{"formula": "Na3TeF", "sg": "Pm-3m, no. 221", "xc": "HSE06", "calculated minimum vertical band gap [eV]": 3.405}
{"formula": "Si2N2O", "sg": "Cmc21", "case": "+1.5% biaxial strain in the (001) plane", "xc": "HSE06", "calculated minimum vertical band gap [eV]": 6.356}
{"formula": "KRhSe2", "sg": "R3m", "xc": "PBEsol", "calculated minimum vertical band gap [eV]": 0.892}
{"formula": "ordered LiMg0.5Hg0.5F3", "sg": "R3, no. 146", "case": "uniaxial strain ∥ [0001]: +2%", "xc": "M06-2X", "calculated minimum vertical band gap [eV]": 8.658}
{"formula": "AuSiAs", "sg": "R3m, no. 160", "case": "ε = +3% along [11-20], all other strain components zero", "xc": "HSE06", "calculated minimum vertical band gap [eV]": 1.944}
{"formula": "LiScAlBiO6", "sg": "R3", "case": "+3% uniaxial strain along [1-100]", "xc": "HSE06", "calculated minimum vertical band gap [eV]": 2.700}
{"formula": "ordered In0.25Ga0.75N", "sg": "Amm2, no. 38", "xc": "HSE06", "calculated minimum vertical band gap [eV]": 1.957, "lab value": "In0.25Ga0.75N (alloy, P63mc): band gap = 2.55 eV (film, 105 nm, 295 K, optical transmission)"}
{"formula": "BeZn4S4Se", "sg": "R3m, no. 160", "xc": "BLYP", "calculated minimum vertical band gap [eV]": 1.883}
{"formula": "Cd3Hg3Se2Te4", "sg": "Cm, no. 8", "case": "uniaxial strain ∥ [010]: +1.2%", "xc": "CAM-B3LYP", "calculated minimum vertical band gap [eV]": 2.957}
{"formula": "RbKCdS2", "sg": "I-4m2, no. 119", "xc": "PBEsol+D3(BJ)", "calculated minimum vertical band gap [eV]": 1.099}
{"formula": "MgBe2Zn2Se5", "sg": "R3m, no. 160", "xc": "HSE06", "calculated minimum vertical band gap [eV]": 3.105}
{"formula": "ordered Mg0.25Zn0.75S", "sg": "Pm, no. 6", "xc": "DSH", "calculated minimum vertical band gap [eV]": 4.344, "lab value": "Mg0.25Zn0.75S (alloy, P63mc): band gap = 3.95 eV (film, 300 K, optical transmission)"}
{"formula": "YSbO4", "sg": "I4_1/amd, no. 141", "xc": "r2SCAN+D3(BJ)-ATM", "calculated minimum vertical band gap [eV]": 3.265}
{"formula": "NS2O", "sg": "P-1, no. 2", "case": "at 2 GPa", "xc": "HSE06+D3(BJ)", "calculated minimum vertical band gap [eV]": 3.260}
{"formula": "GaBP2", "sg": "P-4m2", "case": "-1.6% uniaxial strain along [100]", "xc": "GW (G₀W₀@HSE06)", "calculated minimum vertical band gap [eV]": 1.581}
{"formula": "PbCd2S3", "sg": "Imm2, no. 44", "case": "uniaxial strain ∥ [001]: +3%", "xc": "HSE06", "calculated minimum vertical band gap [eV]": 2.656}
{"formula": "NbRhGe", "sg": "F-43m", "case": "+1.5% uniaxial strain along [110]", "xc": "HSE06", "calculated minimum vertical band gap [eV]": 1.655}
{"formula": "AsTeS2", "sg": "P1, no. 1", "xc": "HISS", "calculated minimum vertical band gap [eV]": 1.353}
{"formula": "B3N2P", "sg": "Imm2, no. 44", "case": "ε_biax = +3.6% in the (100) plane, all other strains zero", "xc": "GW (G₀W₀@HSE06)", "calculated minimum vertical band gap [eV]": 1.762}
{"formula": "Cu2SnS2Te", "sg": "Imm2, no. 44", "case": "at 12 GPa", "xc": "r2SCAN", "calculated minimum vertical band gap [eV]": 0.458}
{"formula": "ordered Zn0.5Mg0.5Se0.25Te0.75", "sg": "R3m, no. 160", "xc": "GW (G₀W₀@r2SCAN)", "calculated minimum vertical band gap [eV]": 2.798}
{"formula": "ScYTa2O8", "sg": "P2, no. 3", "xc": "DD-RSH-CAM+SOC", "calculated minimum vertical band gap [eV]": 7.255}
{"formula": "3C-SiC", "sg": "F-43m, no. 216", "case": "shear strain of +1.5% between the [110] and [001] directions", "xc": "DD-PBE0", "calculated minimum vertical band gap [eV]": 5.617, "lab value": "unstrained SiC (cubic, F-43m): smallest direct gap = 6.0 eV (300 K)"}
{"formula": "MgBeZnSe3", "sg": "P3m1, no. 156", "case": "shear strain of +1.2% between the [1-100] and [0001] directions", "xc": "HISS", "calculated minimum vertical band gap [eV]": 3.666}